Calculations on L12 Pt3Mn in Pm-3m with PW91 yield a net moment of 1.06 μB per atom. When Pt3Mn (Pm-3m) is measured, the saturation moment per atom is 1.01 μB.
Calculations on calcite-type CdCO3 with RPBE yield a mean electron mass of 0.58 electron masses.